crystal, symmetry, system, experiment, functional, remark, result
SnMoS4, P-6m2, -, -, DFT (LDA), -, ΔH_f -0.59 eV/atom
rock-salt GeC, Fm-3m, -, -, SevenNet-0 (machine-learned potential), -, total-energy difference E − E_R3̄m 632.2 meV atom⁻¹
MnRuP2, P21/m, -4.5% biaxial strain in the (100) plane, -, AM05, -, DOS near E_F (about ±0.2 eV) 0.360 states/eV per atom
BiAsO₄, I4̄, -, "BiAsO4 (monoclinic, P21/c): density = 7.14 g/cm³ (298 K)", DFT-PBEsol, -, calculated density 4.066 g cm⁻³; average nearest-neighbor distance 1.798 Å; lattice parameter a 5.855 Å; c-axis length 8.287 Å; ⟨d⟩ from the Bi site to its 4 NNs 2.217 Å
SnSiO4, Cmmm, -, -, PBEsol+U, -, calculated electronic band gap 1.71 eV
TiW, Cmmm, +1.2% uniaxial strain along [001], -, DFT-PBE, without LO-TO splitting, highest optical phonon frequency at Γ 228 1/cm
CuZn2GaS4, I-42m, -, -, PBE+rVV10L, -, effective mass of electrons 0.16 m_e
Te-I, -, +3% uniaxial strain along [1-100], -, SevenNet-l3i5+D3(BJ) (machine-learned potential), -, lowest q = 0 optical phonon frequency ν_opt (minus sign if imaginary) 52.29 1/cm
w-AlN, -, +1% uniaxial strain along [0001], unstrained AlN (P63mc): volume = 10.43 Å³/atom (diffraction), PET-MAD-S 1.6 (machine-learned potential), -, average volume per atom 10.5 A^3/atom
Fe₂CoAl, P4/mmm, +4.5% shear strain between [110] and [001], -, LAK, -, net magnetization 1.70 μB/atom
Bi4Se3, R-3m, -, -, DFT-PBEsol, -, ΔH_f -0.27 eV/atom
La₂Ru₃Fe₃Si₄, P2/m, -1% uniaxial strain along [010], -, DFT-PBEsol, -, lattice parameter a 5.307 Å; lattice parameter b 7.139 Å; c-axis length 5.451 Å; calculated density 7.784 g cm⁻³; average nearest-neighbor distance 2.474 Å; minimum first-shell distance around La 3.139 Å